First-principles data

PBEsol run on CrSe₆Zr₃ (No. 148) finished: total magnetic moment per atom = 0.29 μB/atom
PBEsol run on AuTa₂ (No. 12), constrained to the V₂Au lattice finished: computed bandgap energy = 0.00 eV
r2SCAN+D3(BJ) run on ordered GaSe₀.₂₅S₀.₇₅ (No. 12), ordering with C2/m symmetry, 50% of pairs unlike finished: volume per atom = 22.3 Å³/atom
r2SCAN run on RhSn4 (P3121), +2% biaxial strain in the (11-20) plane finished: computed bandgap energy = 0.00 eV
vdW-DF-C09 run on CsH₂O₈P₂Sc (No. 14) (remark: doubtful) finished: harmonic mean of the directional hole effective masses = 2.977 m0
evGW@r2SCAN run on In₂Se₅Sr₂ (No. 46) finished: computed bandgap energy = 1.11 eV
HSE06 run on Cd₃SSe₆Zn₄ (No. 8) finished: formation energy from the elements = -0.81 eV atom⁻¹
TASK run on ordered Sn₀.₅Si₀.₅O₂ (No. 216) finished: computed direct band gap = 5.191 eV
PET-OMAD-S (machine-learned potential) run on WCuAl (Imma) finished: isotropic shear modulus μ (Hill approximation) = 101.8 GPa, Young's modulus E in the Hill approximation = 260.8 GPa, Poisson's ratio (Hill) = 0.281, polycrystalline P-wave velocity = 5.396 km/s, isotropic aggregate VS = 2.977 km/s, Debye temperature ΘD from the average sound velocity = 417.7 K
HSE06+D3(BJ) run on Pt₂S₆SeTeZr₂ (No. 1) (remark: doubtful: it includes the strain energy of another functional's geometry) finished: formation energy from the elements = -1.06 eV atom⁻¹
r2SCAN run on Cd4SSe2Te (P4/mmm) finished: volume per atom = 23.8 Å³/atom
HSE06 run on AgAlS₂ (No. 33), [001] axis strained uniaxially by +1.5% finished: computed direct band gap = 3.247 eV, E(ε) − E(0) = 1.308 meV/atom, uniaxial stress (+ tensile, − compressive) = 1.319 GPa [experiment: unstrained AgAlS2 (I-42d): band gap = 3.13 eV (single crystal, room-temperature gap)]